First-principles data

r²SCAN gives a Hf3N(11-23) slab (R-3c, rhombohedral) (remark: on (11−23)) a r²SCAN barrier height Eb for dissociative chemisorption of gaseous H2O of 0.00 eV.

r2SCAN+rVV10 predicts that Ga4HgSb4Te (R3m, rhombohedral) has a flatness of the equilibrium crystal shape of 1.

r2SCAN+rVV10 gives V3Ta2Ge (P6_3/mmc, hexagonal) an elongation of the equilibrium crystal shape of 1.13, a flatness of the equilibrium crystal shape of 1, a Wulff area fraction of the main facet family of 29 %, a weighted surface energy γ̄ (Wulff shape) of 2.881 J m⁻², a nanoparticle formation energy (size 5 nm) of 0.028 eV per atom and an equilibrium crystal shape (ECS) sphericity Ψ of 0.98.

r2SCAN+rVV10 gives Pd3Se4 (R-3m) an enthalpy of formation of -0.28 eV per atom.

r²SCAN predicts that an OsTa5(101) slab (C2/m, monoclinic) has an E_vac − EF of 4.74 eV.

an optimally tuned hybrid (PBE-based, with a spin-orbit correction) predicts that La3SbSe6 (Cmc2_1, orthorhombic) has a min. direct gap minus Eg (optimally tuned hybrid DFT) of 0.05 eV.

HSE06 gives CdZn3Ge4N8 (P1) a calculated band gap of 2.99 eV.

r2SCAN+U gives Bi25FeO39 (P1) a cell volume per atom of 16.5 A^3/atom.

r²SCAN gives NdBa2SbO6 (R-3, rhombohedral) a cell volume per atom of 15.8 A^3/atom. In experiments on NdBa2SbO6 (Fm-3m), the volume is 15.59 Å³/atom (diffraction).

HSEsol gives Mg8CdBe7Te16 (I-4) a calculated band gap of 2.78 eV.

r²SCAN gives CdMg4Te5 (I-4, tetragonal) an enthalpy of formation of -0.96 eV per atom.

r2SCAN+rVV10 predicts that UTl3F7 (Cm, monoclinic) has a bulk modulus B0 of 26 GPa.

HSE06 gives lithium cyanide (LiCN) (Pnma, orthorhombic) a calculated band gap of 6.81 eV.

r2SCANh predicts that BeZn3Hg4Mg8S16 (I-4m2, tetragonal) has a calculated band gap with SOC of 2.84 eV, a density of 4.03 g cm⁻³ and an energy relative to competing phases of 35 meV/atom.

RPBE gives a Pb2Cu2Ca3As4(0001) slab (P-3m1, trigonal) (remark: on (0001), nearest to Pb, at a higher saddle than the lowest, with the bond at 1.40 Å) a RPBE transition-state energy for O2 dissociation of 0.65 eV.

r²SCAN gives a dilute V impurity in titanium aluminum carbide 312 MAX phase a solution energy of V of -0.70 eV, a vanadium solution energy E_sol at saturation of -0.02 eV and a misfit volume of V of -3.2 Å3.

r²SCAN gives a Ca6GeO8(100) slab (Fm-3m, cubic) an E_ads(NH3) on a metal or metalloid ion of -0.61 eV.

r2SCAN, harmonic gives ilmenite-type lithium niobate a lowest Γ-point optical phonon frequency (r2SCAN, negative if imaginary) of 174 1/cm, an ω_max(Γ) (r2SCAN, no LO-TO splitting) of 789 1/cm, a lowest wavenumber of the cell-doubling phonons calculated with r2SCAN (negative if imaginary) of 53 1/cm, a frequency of the most unstable phonon mode from r2SCAN (negative, or 0 if all modes are stable) of 0 1/cm, a max. phonon freq. (r2SCAN) of 824 1/cm and a centre of gravity of the r²SCAN vibrational density of states of 369 1/cm. In experiments on it, the highest zone-centre phonon is 738 cm⁻¹ (powder, Raman scattering).

r2SCAN+rVV10 gives CrSe2 (P-3m1) (no spin) a cell volume per atom of 19.0 A^3/atom.

band alignment in G0W0 (on r2SCAN's bands) gives a Pb2CaO2Br2(101) slab (Pnma, orthorhombic) a G0W0 ionization potential of 7.80 eV and an EA (G0W0, most stable surface) of 3.32 eV.

PBEsol predicts that InY2 (P6_3/mmc, hexagonal) has an enthalpy of formation of -0.43 eV per atom.

r2SCAN+rVV10 predicts that B2 CuY has a bulk modulus B0 of 77 GPa. Experimentally, CuY (Pm-3m) has a bulk modulus of 70.1 GPa (single crystal, from measured single-crystal elastic constants).

HSE06 with spin-orbit coupling gives bismuth copper oxysulfide (BiCuOS) (P4/nmm, tetragonal) a calculated band gap of 1.04 eV. In experiments on it, the band gap is 1.1 eV (tetragonal ZrCuSiAs type, powder, 300 K, UV-Vis diffuse reflectance).

r2SCANh gives Be15PbSe8S8 (Fmm2, orthorhombic) a calculated band gap of 1.95 eV.

HSE06 gives tetragonal copper chromite (I4_1/amd, tetragonal) a B (HSE06) of 192 GPa, a modulus of rigidity from HSE06 of 89 GPa and a modulus of elasticity (HSE06) of 231 GPa. Measurements on CuCr2O4 (I41/amd) find a bulk modulus of 152 GPa (powder, 300 K, diamond-cell X-ray diffraction in helium).

vdW-DF-cx predicts that AgRhBa2 (P6_3/mmc, hexagonal) has a density of 5.52 g cm⁻³, an energy relative to competing phases of 83 meV/atom and an electronic DOS g(EF) of 0.27 per eV per atom.

r²SCAN gives an Al2AuNb(101) slab (P4/mmm, tetragonal) a surface energy of 1.93 J m⁻².

r2SCAN, against HSE06's band edges gives interstitial Co in MgHgSi2As4 (I-4) a defect donor level below the conduction band edge of 0.66 eV and a trap depth of the deepest defect level, relative to the nearest band edge of 0.66 eV.

r²SCAN gives a Ge interstitial defect (Ge_i) in ScCa2O3 (Immm, orthorhombic) (remark: with the framework broken) a single-atom germanium binding energy in the host of -3.15 eV.

r²SCAN gives Ir2Nb2GeSi (P2_1/c, monoclinic) a magnetization M of 0.00 μ_B/atom.

r²SCAN gives a Nb3B3C(131) slab (Cmcm, orthorhombic) an E_vac − EF of 4.09 eV.

r2SCAN+rVV10 gives ZrHf2N2 (R-3m, rhombohedral) an enthalpy of formation of -1.68 eV per atom.